DFT results

rSCAN run on HfSSe, freestanding sheet, +1.5% biaxial strain in its plane finished: conduction-band effective mass = 0.45 m0
SevenNet-l3i5 (machine-learned potential) run on AlCeGe (I41md), -1.5% uniaxial strain along [100] finished: atomic volume = 22 Å³/atom
LDA run on HfMn4Al8 (I4/mmm), +2.25% shear strain between [110] and [001] finished: electronic density of states near the Fermi level (within about 0.4 eV) = 0.675 states/eV per atom
PBEsol run on Sn2Au3Ni3 (Pm), +1% biaxial strain in the (001) plane (remark: doubtful: the average over energy may be far from the value at the Fermi level itself, and can even change the other way) finished: electronic density of states near the Fermi level (within about 0.2 eV) = 0.520 states/eV per atom
HSE06 run on CrLiO2 (C2/m) finished: calculated band-gap energy = 4.7 eV
r2SCAN run on BiRuLa2O6 (Fm-3m) finished: net spin moment = 0.1 μB per atom
SevenNet-l3i5 (machine-learned potential) run on Pt4GeSi3 (Pm) (remark: without LO-TO splitting) finished: highest phonon wavenumber at q = 0 (without LO–TO splitting) = 376 cm-1
PBE run on Ruddlesden-Popper TiSr2O4, +1% biaxial strain in the (110) plane finished: lattice strain perpendicular to the (110) planes = -0.633 %
PBE+D3(BJ) run on Y2S2Se (P-3m1) finished: atomic volume = 32 Å³/atom
PET-OMat-S (machine-learned potential) run on Al2Sc5InN8 (I-4m2) finished: ΔH_f = -1.3 eV/atom
PBEsol run on Zn2CdMgTe4 (Pm) finished: crystallographic density D_x = 5.242 g/cm3, mean distance to the closest neighbouring atom = 2.672 Å, lattice parameter along the a axis = 7.231 Å, unit cell dimension b = 4.407 Å, unit cell dimension c = 7.733 Å, conventional unit-cell parameter β = 90.06 degrees
PBE run on CuPt2Fe (Pmmm), -2% uniaxial strain along [010] finished: electronic density of states near the Fermi level (within about 0.4 eV) = 0.680 states/eV per atom, maximum atom-resolved spin moment = 3.163 Bohr magnetons
PET-OMat-S (machine-learned potential) run on In3BP4 (Pm) finished: atomic volume = 22 Å³/atom
PBEsol run on Cd2HgS2Se (P3m1) (remark: without LO-TO splitting) finished: highest phonon wavenumber at q = 0 (without LO–TO splitting) = 286 cm-1
r2SCAN+rVV10 run on PdTe2 (Pa-3) finished: atomic volume = 24 Å³/atom; vs experiment: PdTe2 (P-3m1): volume = 23.90 Å³/atom (113 K, diffraction)
PBE run on Cd2Sb2O7 (Fd-3m), -3% biaxial strain in the (001) plane, other dimensions held finished: mean distance to the closest neighbouring atom = 2.034 Å, shortest bond length from O to its first coordination sphere = 1.958 Å, longest O bond length in the first coordination shell = 2.217 Å
PET-OMat-S (machine-learned potential) run on InNiZr2Cd (Cmmm) (remark: without LO-TO splitting) finished: highest phonon wavenumber at q = 0 (without LO–TO splitting) = 256 cm-1
PET-OMAD-S+D3(BJ) (machine-learned potential) run on Ti2CaBaO6 (Fm-3m) (remark: without LO-TO splitting) finished: highest phonon wavenumber at q = 0 (without LO–TO splitting) = 824 cm-1
PW91 run on VTi2C2Si (P63mc) finished: electronic density of states near the Fermi level (within about 0.4 eV) = 0.413 states/eV per atom
PET-OMAD-S (machine-learned potential) run on L12 AuCu3 (Pm-3m) finished: polycrystalline shear modulus in the Voigt-Reuss-Hill approximation = 48.43 GPa, VRH Young's modulus = 131.3 GPa, elastic stiffness c11 = 191.4 GPa, elastic stiffness c12 = 130.9 GPa, elastic stiffness c44 = 66.40 GPa, polycrystalline Poisson's ratio ν (Hill average) = 0.355; vs experiment: C11 = 190.7 GPa (fcc, single crystal, ordered), C12 = 138.3 GPa (single crystal), C44 = 66.3 GPa (single crystal); AuCu3 (fcc, Fm-3m): Young's modulus = 114.74 GPa (polycrystal)
rigid-ion Morse (force field) run on Sn2SiGeO8 (Pmmm), -1% biaxial strain in the (001) plane finished: strain energy per atom = 3.884 meV per atom, mean in-plane stress σ_∥ (positive = tensile) = -6.088 GPa
PBEsol run on Ge2GaSb3Se8 (C222) finished: ΔH_f = -0.2 eV/atom
PET-OMat-S+D3(BJ) (machine-learned potential) run on ordered Ge0.25Si0.75O2 (C2) finished: atomic volume = 14 Å³/atom
PBE+D3(BJ) run on AuO2 (Cmcm), -0.8% uniaxial strain along [100] finished: longest O bond length in the first coordination shell = 1.984 Å, average transverse strain = 0.480 %